r2SCAN predicts that tetragonal Hf5CN4 (space group I4/m, #87) (remark: doubtful: it includes the strain energy of another functional's geometry) has a ΔHf of -1.9 eV per atom.
PET-OMat-S (machine-learned potential) predicts that cubic Li8Na4HgPb3 (space group Pm-3m, #221) has a ΔHf of -0.3 eV per atom.
PBEsol predicts that SnGe3O8 (space group Pmmm) has a ΔHf of -1.7 eV per atom.
PBEsol predicts that wurtzite boron phosphide (space group P63mc, #186) (remark: doubtful: it includes the strain energy of another functional's geometry) has a ΔHf of -0.4 eV per atom. In experiments on BP (F-43m), the formation enthalpy is -115.5 kJ/mol (298 K, fluorine combustion calorimetry).
WC predicts that orthorhombic ordered NiGe0.5Si0.5 (space group Pmn21, #31) (remark: doubtful: it includes the strain energy of another functional's geometry) has a ΔHf of -0.5 eV per atom.
r²SCAN+SOC gives Ta2Br5Cl3 (space group Cm) (remark: doubtful: it includes the strain energy of another functional's geometry) a ΔHf of -1.3 eV per atom.
PET-OMAD-S (machine-learned potential) predicts that trigonal ZrNbCN (space group P3m1, #156) has a ΔHf of -1.2 eV per atom.
PBE gives monoclinic ordered PbSn2Se1.5Te1.5 (space group P2/m, #10) (remark: doubtful: it includes the strain energy of another functional's geometry) a ΔHf of -0.4 eV per atom.